Calculations on orthorhombic Cu5Sn [Cmmm, No. 65] with DFT (r2SCAN) (remark: doubtful: it includes the strain energy of another functional's geometry) yield an E_form of 0.0 eV/atom.

With DFT (PBEsol), we obtain for rhombohedral Fe2Sb3 [R-3c, No. 167] a net spin moment of 0.2 μB/atom.

With DFT (r2SCAN), we obtain for L10 CoPt [P4/mmm] (-0.5% uniaxial strain along [001]) a DOS near EF (about ±0.2 eV) of 0.761 states/eV per atom, a ⟨vF⟩ of 4.472 10⁵ m/s, a spin polarisation near the Fermi level of -61.50 %, a maximum site-projected spin moment of 2.164 μ_B, an E(ε) − E(0) of 0.275 meV per atom and a uniaxial normal stress (compression negative) of -1.224 GPa. In experiments on CoPt (P4/mmm), the ordered moment is 1.7 μB (for Co, on a powder).

Calculations on tetragonal Ag4HfSc3 [I4/mmm, No. 139] (I4/mmm-ordered, unlike-pair fraction 50%) with PET-OMat-S (machine-learned potential) yield a bulk modulus of 85 GPa.

Calculations on orthorhombic InMg2NaSe4 [Aem2, No. 39] with hybrid DFT (HSE06) yield a calculated energy gap of 2.4 eV.

With DFT (LDA), we obtain for hexagonal AsCuSr [P6_3/mmc, No. 194] (remark: doubtful: it includes the strain energy of another functional's geometry) an E_form of -0.8 eV/atom.

With DFT (PBEsol), we obtain for LaPtAuGa2 [P4/nmm] a mean atomic volume of 20 Å³ per atom.

With DFT (r2SCAN), we obtain for monoclinic Co2Ga3Mg2 [C2/m, No. 12] ((001) biaxial strain, ε = +2%) a longest Ga–X distance (X = first-shell neighbor) of 3.220 Å and an out-of-plane strain ε⊥ for the (001) orientation of -1.898 %.